Task: estimate the GGA-PBEsol result for 4H-ZnS [P63mc] (at 7.5 GPa) (remark: without LO-TO splitting).
Answer: highest zone-center phonon frequency 377 cm-1
Measurements on ZnS (F-43m) at ambient pressure find a highest zone-centre phonon of 277 cm⁻¹ (Raman scattering at room temperature).

Task: estimate the HSE result for MgLa2ZrO6 [R-3, no. 148] (at the lattice parameters of MgLa2TiO6).
Answer: calculated band gap 6.27 eV

Q: What does r²SCAN give for Ga2Al4N5P [P3m1] (+2.25% biaxial strain in the (11-20) plane, other dimensions held) (remark: without LO-TO splitting)?
A: The highest zone-center phonon frequency is 770 cm-1.

Task: estimate the optB88-vdW result for cubic perovskite SrFeO3 [Pm-3m].
Answer: net magnetic moment 0.69 μB/atom
As measured, SrFeO3 (Pm-3m) has a saturation moment per atom of 0.7 μB (in a saturating field, 4 K, pulsed-field magnetization along [111]).

Q: What does GGA-PBEsol give for NaZnP [P63/mmc, no. 194] (remark: doubtful)?
A: The static dielectric constant is 15.5.

Task: estimate the PET-OMAD-S (machine-learned potential) result for Li3Lu2ScPt3Sn3 [Imm2, no. 44] (at the lattice parameters of Li3Lu2ScPt3Ge3) (remark: without LO-TO splitting).
Answer: highest zone-center phonon frequency 404 cm-1

Task: estimate the r²SCAN+D3(BJ) result for Ga2SeS [R3m, no. 160] (+1% [1-100] uniaxial strain).
Answer: lowest optical phonon at the zone centre (negative if imaginary) 20.02 cm⁻¹

Q: What does LDA (VWN)+SOC give for Au2Ag [I4/mmm, no. 139]?
A: The density of states within about 0.2 eV of the Fermi level is 0.290 states/eV per atom and the mean Fermi velocity is 11.49 10⁵ m/s.

Task: estimate the GGA-PBEsol result for Ba2LaTaO6 [R-3] (+2.4% uniaxial strain along [1-100], other dimensions held) (remark: doubtful: a reported test of magnetic order or of stability may not show what is said of it).
Answer: energy relative to the unstrained cell 5.383 meV/atom

Task: estimate the WC result for L10 FePt [P4/mmm] (on the lattice of RuPt).
Answer: net magnetic moment 1.63 μB/atom
In experiments on unstrained FePt (P4/mmm), the net moment is 1.7 μB/atom.

Q: What does SCAN+rVV10 give for Pt5Cu [Cmmm, no. 65]?
A: The density of states within about 0.2 eV of the Fermi level is 0.855 states/eV per atom.

Q: What does r²SCAN give for PtIrGe2 [Pmc21, no. 26]?
A: The phonon-limited resistivity at 300 K is 20.0 μΩ cm.

Task: estimate the r²SCAN result for ZrNbN2 [P4/mmm, no. 123] (+2.25% shear, axes [110] and [001]).
Answer: density of states within about 0.2 eV of the Fermi level 0.443 states/eV per atom, mean Fermi velocity 8.345 10⁵ m/s, energy relative to the unstrained cell 1.806 meV/atom and shear stress 2.386 GPa

Task: estimate the r²SCAN result for InAlPSb [R3m, no. 160] (at the lattice parameters of InGaPSb) (remark: without LO-TO splitting).
Answer: highest zone-center phonon frequency 427 cm-1

Q: What does HSE06+D3 give for CuCOBr [Pmn21]?
A: The calculated band gap is 3.70 eV.

Task: estimate the SevenNet-0 (machine-learned potential) result for Cs2Rb2OBr2 [I4/mmm, no. 139].
Answer: formation energy -1.52 eV/atom